Q: What does HSE give for a slab cut parallel to the (10-10) plane of GaLa6Sb2 (ca. 15 Å thick, in the ordered crystal's own setting, outermost La sites occupied by Y)?
A: The workfunction is 3.0 eV.

Q: What does r²SCAN give for La_{Ba} (14-fold site) in hexagonal Bi3Ba5 (space group P63/mcm) (on 1 of 20 sublattice sites)?
A: The substitutional energy is 0.8 eV.

Q: What does HSE give for neutral v_{Al} (next to 8 Al and 4 Cu) in tetragonal Al6CuIr (space group P4/mmm) (periodic cell with 32 atoms)?
A: The mean density of states in a window of roughly ±0.4 eV centred on EF is 0.342 states/eV per atom.

Task: estimate the HSE result for N_{C} (next to 3 Nb and 1 Si) in trigonal Nb2TaSiC4 (space group P3m1) (on 1 of 16 sublattice sites).
Answer: substitutional energy -1.8 eV

Task: estimate the GGA-PBEsol result for orthorhombic IrWNb6 (space group Amm2).
Answer: mean density of states in a window of roughly ±0.4 eV centred on EF 0.685 states/eV per atom

Task: estimate the r²SCAN result for neutral Ru_{Zn} (site 3 of 4) in tetragonal Zn9CuRu2 (space group P4/mmm) (periodic cell with 48 atoms).
Answer: average nearest-neighbor outward relaxation at the defect site 0.000 Å and largest host-atom relaxation distance 0.116 Å

Q: What does SevenNet-l3i5 (machine-learned potential) give for neutral v_{Ti} (next to 2 C and 4 O) in triclinic Ti4CO5 (space group P-1) (30-atom supercell, elemental reference states)?
A: The formation enthalpy is 3.0 eV.

Q: What does mBEEF give for the (11-20) surface of Na3LaCl6 (space group R-3) (10.5 Å film)?
A: The conduction band minimum below the vacuum level is 3.6 eV.

Task: estimate the r²SCAN result for a sheet of AgAuCl4 (space group C2/c) (1 layer).
Answer: valence band maximum below the vacuum level 7.1 eV

Task: estimate the r²SCAN result for Zn_{Ni} (site 3 of 4) in tetragonal Al2Ni9Mo (space group P4/mmm) (on 1 of 36 sublattice sites) (remark: doubtful: the average over energy may be far from the value at the Fermi level itself, and can even change the other way).
Answer: mean density of states in a window of roughly ±0.4 eV centred on EF 0.622 states/eV per atom

Task: estimate the r²SCAN result for O_{N} (site 2 of 4) in orthorhombic Al2Ga5N7 (space group Imm2) (7.14% O-doped).
Answer: unit-cell parameter a 3.166 Å, b 22.18 Å, lattice parameter c 4.483 Å, average nearest-neighbor distance at the 4-coordinate dopant site 2.004 Å and per-atom volume change ΔV/V0 1.274 %

Q: What does r²SCAN+SOC give for neutral v_{Ru} (next to 9 Al, 4 Ni and 1 Ru) in orthorhombic Al6NiRu3 (space group Amm2) (30-atom supercell, elemental reference states) (remark: doubtful: it includes the strain energy of another functional's geometry)?
A: The formation enthalpy is 1.7 eV.

Q: What does GGA-PBEsol give for the (110) surface plane of tetragonal Rh2HfLa (space group P4/mmm) (thickness t = 4.6 Å) (remark: doubtful)?
A: The mean density of states in a window of roughly ±0.2 eV centred on EF is 0.677 states/eV per atom.

Task: estimate the MACE-MPA-0 (machine-learned potential) result for the (010) surface of Pb2CdS2Se (space group P1) (8.4 Å film) (remark: doubtful).
Answer: surface energy per unit area 0.2 J/m²

Task: estimate the HSE result for tetragonal Ca4GeSe5 (space group I4).
Answer: calculated largest gap near EF 2.854 eV and calculated electronic gap between occupied and empty levels 2.854 eV

Q: What does HSE give for Se_{Si} (site 3 of 5) in 15R-SiC (space group R3m) (on 1 of 35 sublattice sites)?
A: The calculated largest gap near EF is 2.036 eV and the calculated electronic gap between occupied and empty levels is 0.297 eV.
Experimentally, undoped SiC (15R, R3m) has a band gap of 3.0 eV (indirect).

Task: estimate the GGA-PBEsol result for orthorhombic PdSr2Ba (space group Cmcm) (remark: without LO-TO splitting).
Answer: highest phonon wavenumber at q = 0 (without LO–TO splitting) 123 cm^-1

Q: What does BEEF-vdW give for a (001) film of Au5Ag6Ga (about 12 Å thick ({110} on the underlying tetragonal axes), with In for the outermost Ag) (remark: doubtful)?
A: The mean density of states in a window of roughly ±0.2 eV centred on EF is 0.365 states/eV per atom.

Task: estimate the rVV10 result for monoclinic LiSO3F (space group C2/m).
Answer: volume 13 Å³ per atom
In the lab, it shows a volume of 13.50 Å³/atom (diffraction).

Task: estimate the PET-OMAD-S (machine-learned potential) result for LaCuIn3 (space group I4mm).
Answer: volume 23 Å³ per atom

Task: estimate the r²SCAN result for monoclinic Ga3InTeSe2S (space group Pm).
Answer: calculated E_gap 1.1 eV

Q: What does r²SCAN give for neutral Cu_{Te} in orthorhombic VCu3Se2Te2 (space group Cmm2) (periodic cell with 32 atoms)?
A: The total spin magnetic moment of the cell is 1 μ_B and the largest single-site spin moment (m_max) is 0.947 μ_B.

Task: estimate the GGA-PBEsol result for W_{V} in a sheet of V2PdTe6 (on 1 of 6 sublattice sites).
Answer: substitutional energy 0.7 eV

Q: What does r²SCAN give for L12 TaIr3 (space group Pm-3m)?
A: The unit-cell parameter a is 3.898 Å, the mass per unit volume is 21.24 g cm⁻³, the nearest-neighbor distance averaged over all atoms is 2.756 Å and the minimum interatomic distance is 2.756 Å.
In the lab, it shows a = 3.886 Å (diffraction) and a density of 20.6 g/cm³ (approximate).